Computed values

## zirconium dialuminide (ZrAl2) (P6/mmm)
r²SCAN results
density of electronic states g(E) within roughly 0.2 eV on either side of the Fermi level: 0.357 states/eV per atom
mean Fermi velocity ⟨v_F⟩: 6.845 10⁵ m/s

## GaMoAs (P4/nmm)
r2SCAN+SOC results
average volume per atom: 16 Å3/atom

## VTa2 (P4/nmm)
HSE results
formation energy per atom: 0.0 eV atom⁻¹

## AuIr2Ca3 (P4/mmm)
DFT-LDA results
remark: doubtful: it includes the strain energy of another functional's geometry
formation energy per atom: -0.4 eV atom⁻¹

## Mo5Ta (Cmmm), +2% equibiaxial strain in (001), other strain components zero
HSE results
calculated band gap E_g: 0.0 eV

## GdIr3Pt2 (Cmmm)
GGA-PBEsol results
a-axis lattice constant: 5.247 angstrom
length of lattice vector b: 9.085 angstrom
c lattice constant: 4.344 angstrom
theoretical density: 18.03 g/cm3
average distance from each atom to its closest neighbor: 2.699 angstrom
average distance between Ir and its 8 nearest neighbours: 2.636 angstrom

## Mo3TaTi2 (Cmmm)
r²SCAN results
average volume per atom: 16 Å3/atom

## NiV5 (P2/m), +1% (001) biaxial strain
BEEF-vdW results
density of electronic states g(E) within roughly 0.2 eV on either side of the Fermi level: 1.325 states/eV per atom
energy relative to the unstrained structure: 1.916 meV per atom
mean in-plane normal stress in the tension-positive convention: 2.374 GPa

## ScRh2NiB (P4/mmm), +3% biaxial strain in the (110) plane, other dimensions held
r²SCAN results
remark: without LO-TO splitting
highest optical phonon frequency at Γ: 518 cm⁻¹

## aluminum monoxycarbide (Al2CO) (R-3m), +0.75% (10-10) biaxial strain
HSE results
calculated smallest direct gap: 1.647 eV

## AlTa8 (I4/mmm)
PET-OMat-S (machine-learned potential) results
remark: without LO-TO splitting
highest optical phonon frequency at Γ: 300 cm⁻¹

## BaSbP (Cmmm), P = 4.5 GPa
MVS results
remark: doubtful
density of electronic states g(E) within roughly 0.2 eV on either side of the Fermi level: 0.230 states/eV per atom

## MgO2 (Pa-3), -3% biaxial strain in the (001) plane, other dimensions held
r²SCAN results
average distance from each atom to its closest neighbor: 1.662 angstrom
shortest Mg nearest-neighbour distance: 2.016 angstrom
longest Mg bond length in the first coordination shell: 2.054 angstrom

## Ga2In2Se3Te (Cm), +2% (100) biaxial strain
r2SCAN+rVV10 results
average volume per atom: 29 Å3/atom

## NaAuC2 (C2/m)
GGA-PBEsol results
average volume per atom: 18 Å3/atom

## tellurium trioxide (TeO3) (R-3c), -1.6% (10-10) biaxial strain
HSE results
calculated band gap E_g: 3.2 eV
measured: unstrained TeO3 (VF3-type rhombohedral (phase I, beta-TeO3), R-3c): band gap = 3.25 eV (powder)

## CsCl-type InRh (Pm-3m), -1.6% (110) biaxial strain
SCAN results
density of electronic states g(E) within roughly 0.2 eV on either side of the Fermi level: 0.522 states/eV per atom
mean Fermi velocity ⟨v_F⟩: 4.356 10⁵ m/s
energy relative to the unstrained structure: 7.909 meV per atom
mean in-plane normal stress in the tension-positive convention: -4.740 GPa

## CdZnSr4P2As2 (Pm)
MACE-MPA-0 (machine-learned potential) results
shear modulus (VRH average): 15.79 GPa
Young's modulus E in the Hill approximation: 41.01 GPa
highest phonon frequency at q = 0 for the cell used in the calculation: 323.9 cm⁻¹
polycrystalline Poisson's ratio ν (Hill average): 0.298
polycrystalline P-wave velocity: 3.640 km s⁻¹
aggregate shear-wave velocity V_S: 1.951 km s⁻¹

## Pt2FeMg (P4/mmm), +0.5% (001) biaxial strain
r²SCAN results
average volume per atom: 15 Å3/atom

## silicon diselenide (SiSe2) (P63mc)
rVV10 results
remark: doubtful: the gap is so narrow that the bands may be crossed or inverted
calculated band gap E_g: 0.1 eV
measured: SiSe2 (phase not stated): band gap = 2.4 eV

## Sr2Ca (R-3m)
PET-MAD-S 1.6 (machine-learned potential) results
formation energy per atom: 0.0 eV atom⁻¹

## Zn5Sr (P6/mmm)
GGA-PBEsol results
remark: without LO-TO splitting
highest optical phonon frequency at Γ: 217 cm⁻¹

## Cu2MgSe2 (R-3m)
r²SCAN results
formation energy per atom: -0.6 eV atom⁻¹

## AlSiSe (R-3m)
rev-vdW-DF2 results
formation energy per atom: -0.5 eV atom⁻¹